crystal & symmetry & case & experiment & theory & remark & result \\
\hline
L12 Ir$_3$Nb & - & $\mathrm{In_{Ir}}$ center, 1 of 24 replaced & - & DFT-r2SCAN & - & DOS near E$_F$ (about ±0.4 eV) 0.383 states/eV per atom \\
PbTe & P63/mmc & - & PbTe (Fm-3m): bulk modulus = 41.1 GPa (single crystal, 303.2 K, from single-crystal elastic constants) & DFT-r2SCAN & - & incompressibility 41 GPa \\
O$_3$PtSTi & Cm & - & - & DFT-r2SCAN & doubtful: the cell and its end members may not have kept one structure & E$_{mix}$ (ref. TiPtO$_4$ and TiPtS$_4$, both I41md) 135.2 meV atom⁻¹ \\
CsSr2Nb3O10 & P4/mmm & - & - & r²SCAN+D3(BJ) & - & computed maximum gap around the Fermi energy 1.961 eV; computed E$_{gap}$ (HOMO-LUMO) 1.961 eV \\
Ba$_2$O$_6$RuTa & Fm-3m & $\mathrm{Nb_{Ta}}$ center, 1 of 4 replaced & - & DFT-r2SCAN & - & lattice constant a 8.106 Å; average distance from the dopant site to its 6 nearest neighbors 2.003 Å; per-atom volume change ΔV/V$_0$ -0.037 % \\
Sr6IrRhC6P4N2 & Pm & - & - & N12 & - & E$_{mix}$ (ref. Sr$_3$IrC$_3$P$_2$N and Sr$_3$RhC$_3$P$_2$N, both Pm) -6.910 meV atom⁻¹ \\
O$_{15}$Sb$_4$Sr$_5$ & P-3m1 & - & - & MACE-MPA-0 (machine-learned potential) & - & average volume per atom 13.9 Å^3/atom \\
Pb$_2$Pd (100) surface & I4/mcm & 17.2 Å thick film & bulk Pb2Pd (I4/mcm): band gap = 0 eV (a metal, no gap) & DFT-PBEsol & - & computed band-gap energy 0.00 eV \\
perovskite calcium tin oxide & - & $\mathrm{Ta_{Sn}}$ center, 1 of 8 replaced & undoped CaSnO3 (Pnma): band gap = 4.4 eV (powder, diffuse reflectance) & r²SCAN+rVV10 & - & computed maximum gap around the Fermi energy 3.314 eV; computed E$_{gap}$ (HOMO-LUMO) 0.000 eV \\
Ca$_2$Cu$_3$Zn (10-10) surface & P6$_3$/mmc & 9.2 Å thick film & - & DFT-PBEsol & - & computed band-gap energy 0.00 eV \\
B$_2$FeMnSc & I-4m2 & neutral $\mathrm{N_{i}}$ center, periodic cell with 25 atoms & - & DFT-PBEsol & - & maximum atomic displacement in the host lattice 0.483 Å \\
IrNi$_7$ & Fm-3m & $\mathrm{In_{Ir}}$ center, 1 of 4 replaced & - & PBEsol+DMFT & - & largest screened d-shell local moment in the paramagnetic phase 0.498 Bohr magnetons; instantaneous d-shell moment (maximum over sites) 1.051 Bohr magnetons \\
Te$_6$Zr$_5$ & P-3m1 & - & - & r²SCAN+SOC & doubtful: it includes the strain energy of another functional's geometry & E$_f$ -1.03 eV per atom \\
Ag2PdO2 & Immm & - & a = 3.008, b = 4.555, c = 9.898 Å (diffraction, on the paper's own axes) & DFT-r2SCAN & - & lattice constant a 3.014 Å; unit-cell edge length b 4.557 Å; unit cell dimension c 9.933 Å \\
AgBi$_2$Li$_2$Sc & Cm & - & - & DFT-PBEsol & - & E$_{mix}$ (ref. Li$_3$ScBi$_2$ and Ag$_3$ScBi$_2$, both P-3m1) -20.44 meV atom⁻¹ \\
AlNi$_7$ (100) surface & I4/mmm & 3.5 Å thick film & - & PBEsol+DMFT & - & largest screened d-shell local moment in the paramagnetic phase 0.565 Bohr magnetons; instantaneous d-shell moment (maximum over sites) 1.032 Bohr magnetons; quasiparticle mass enhancement 3.193 \\
ordered IrIn$_{0.5}$Ga$_{0.5}$ (110) surface & P4/mmm & 12.6 Å thick film & - & DFT-r2SCAN & - & average nearest-neighbor distance 2.627 Å; distance between the top and bottom atomic planes of the slab 11.11 Å; min. internuclear distance 2.525 Å \\
Cd$_3$HgS$_{10}$Zn$_6$ & Pm & - & - & SevenNet-l3i5 (machine-learned potential) & - & E$_{mix}$ (ref. Hg$_2$Zn$_3$S$_5$ and Cd$_2$Zn$_3$S$_5$, both R3m) 0.388 meV atom⁻¹ \\
Co$_3$Fe & P4/nmm & neutral $\mathrm{V_{Co}}$ center (next to 9 Co and 5 Fe), periodic cell with 32 atoms & - & DFT-r2SCAN & doubtful: the result may have an error that comes from the set-up or the analysis & mean outward NN displacement Δr around the defect -0.027 Å \\
Nb$_3$O$_{10}$Sr$_4$ & I4/mmm & $\mathrm{Y_{Sr}}$ center (9-fold site), 1 of 8 replaced & - & r²SCAN+SOC & doubtful: it includes the strain energy of another functional's geometry & energy of substitution 0.96 eV \\
Rb2CdFCl3 & Immm & - & - & DFT-r2SCAN & doubtful & direction-averaged hole mass m$_h$ (harmonic mean) 1.238 m_0 \\
La$_2$SSe$_5$Yb$_2$ & Cm & - & - & DFT-r2SCAN & - & mass per unit volume 6.626 g cm⁻³; average nearest-neighbor distance 2.801 Å; lattice constant a 13.04 Å; unit-cell edge length b 4.034 Å; unit cell dimension c 10.01 Å; lattice parameter β (conventional cell) 90.04 deg \\
Ca$_2$H$_4$Pd & I4/mmm & - & - & DFT-PBEsol & - & elastic Debye temperature θ$_D$ 427.1 K \\
CHfTeZr (11-20) surface & P-3m1 & 7.0 Å thick film & - & DFT-PBEsol & - & DOS near E$_F$ (about ±0.2 eV) 0.632 states/eV per atom \\
B$_4$ScV & P6/mmm & - & - & DFT-PBEsol & - & lowest Γ-point phonon frequency excluding acoustic modes (imaginary reported as negative) 279.0 cm⁻¹ \\
Pt$_2$SrZn$_4$ (001) surface & P4$_2$/mnm & 10.3 Å thick film & - & optB88-vdW & - & DOS near E$_F$ (about ±0.2 eV) 0.322 states/eV per atom \\
NbPd$_2$ (110) surface & I4/mmm & 4.7 Å thick film & - & optB88-vdW & doubtful: it includes the strain energy of another functional's geometry & γ$_{surf}$ 1.85 J/m² \\
Ni$_{13}$V$_2$ (100) surface & P-1 & 8.5 Å thick film & - & DFT-r2SCAN & - & WF 4.65 eV \\
vanadium disilicide (VSi$_2$) & I4/mmm & neutral vanadium-on-silicon antisite, periodic cell with 27 atoms & - & HSEsol & - & DOS near E$_F$ (about ±0.4 eV) 0.346 states/eV per atom \\
gamma′-AlCu$_3$ & - & $\mathrm{Ni_{Cu}}$ center (site 2 of 2), 1 of 24 replaced & - & DFT-PBEsol & - & energy of substitution -0.37 eV \\
CNNbZr & Pmm2 & $\mathrm{Se_{N}}$ center (next to 4 Nb and 2 Zr), 1 of 8 replaced & - & DFT-PBEsol & - & DOS near E$_F$ (about ±0.4 eV) 0.287 states/eV per atom \\
RbCaSb & - & (100) film, about 11 Å thick & - & DFT-HSE06 & - & computed E$_g$ (direct) 1.755 eV \\